DFT results

| Crystal | Space group | System | expt. | Theory | Remark | Result |
|---|---|---|---|---|---|---|
| NiCuIn4 | No. 123 | under 1.5 GPa pressure | - | DFT-r2SCAN | - | atomic volume 19.7 A^3/atom |
| V2MoCr | No. 65 | - | - | HISS | doubtful: it relaxed to a cell whose proportions differ from the given one's by over 8% | DOS within ~0.4 eV of E_F 0.650 states/eV per atom |
| K4ZnSb2 | No. 166 | ε_biax = +2% in the (10-10) plane | - | vdW-DF2 | - | strain energy 3.024 meV per atom; average in-plane stress (tensile positive) 0.530 GPa |
| ScAgS2 | No. 113 | - | - | HSE12s | - | bulk modulus 74 GPa |
| BaCa3Zn2 | No. 99 | - | - | PET-OMat-S (machine-learned potential) | - | G_H 13.63 GPa; polycrystalline Young's modulus (Hill) 33.34 GPa; C11 41.21 GPa; C12 10.34 GPa; C13 11.85 GPa; C33 31.30 GPa |
| BaMgAu2Zn2 | P-3m1 | on the lattice of BaMgAu2Al2 | - | MGGAC | - | DOS within ~0.2 eV of E_F 0.524 states/eV per atom |
| Zr2Ru | No. 139 | - | - | PET-OMAD-S (machine-learned potential) | - | atomic volume 18.4 A^3/atom |
| LaInSi2 | No. 164 | - | - | DFT-r2SCAN | - | heat of formation -0.45 eV atom⁻¹ |
| ZnAlBO4 | No. 82 | under 8 GPa pressure | - | vdW-DF3-opt1 | - | atomic volume 9.7 A^3/atom |
| ScZr4Mg | Cmmm | - | - | DFT-r2SCAN | - | DOS within ~0.2 eV of E_F 1.172 states/eV per atom |
| RbZnSb | F-43m | - | - | PET-OMat-S (machine-learned potential) | - | lowest zone-centre optic mode frequency (negative when imaginary) 90.88 1/cm |
| Pt2Cu2Al | I4/mmm | - | - | DFT (LDA) | - | calculated band gap 0.00 eV |
| CsRbIn2Br6 | No. 8 | - | - | DFT-PBEsol | - | atomic volume 41.8 A^3/atom |
| OsHBr6 | C2/m | at 8 GPa | - | HSE06+D3(BJ) | - | highest spin magnetic moment among all atomic sites 0.002 μB |
| RhSn2 | No. 140 | ε_biax = +1% in the (110) plane | unstrained RhSn2 (I4/mcm): volume 19.25 Å³/atom (diffraction) | DFT-PBEsol | - | atomic volume 19.6 A^3/atom |
| gallium(II) telluride (GaTe) | No. 166 | [11-20] axis strained uniaxially by -0.75% | GaTe (P63/mmc): smallest direct gap 1.45 eV (film, optical transmission) | HSE06+D3(BJ) | - | calculated E_g (direct) 1.327 eV; strain energy 0.419 meV per atom; σ (uniaxial, tension positive) -0.600 GPa |
| molybdenum diarsenide (MoAs2) | No. 12 | +4.5% strain along [001], no Poisson relaxation | - | MACE-MPA-0 (machine-learned potential) | without LO-TO splitting | highest phonon wavenumber at q = 0 (without LO–TO splitting) 235 1/cm |
| TiGeSi2O8 | No. 71 | ε_biax = +0.8% in the (001) plane | - | DFT-r2SCAN | - | strain energy 2.818 meV per atom; average in-plane stress (tensile positive) 6.289 GPa |
| Ta2GeC | No. 194 | - | - | DFT-HSE06 | without LO-TO splitting | highest phonon wavenumber at q = 0 (without LO–TO splitting) 662 1/cm |
| NaLiCa2SbP | Pm | - | - | HSEsol | - | atomic volume 27.2 A^3/atom |
| CsSrP | P4/nmm | - | - | DFT-HSE06 | - | calculated band gap 1.83 eV |
| V3Ru | No. 225 | - | - | DFT-r2SCAN | - | electron-phonon interaction constant lambda 0.254; electron mean free path (EMFP) at 300 K 11.75 nm |
| antiperovskite Sr3SnO | - | - | - | HISS | - | atomic volume 27.0 A^3/atom |
| SnSi2C | No. 160 | - | - | DFT-r2SCAN | - | atomic volume 18.0 A^3/atom |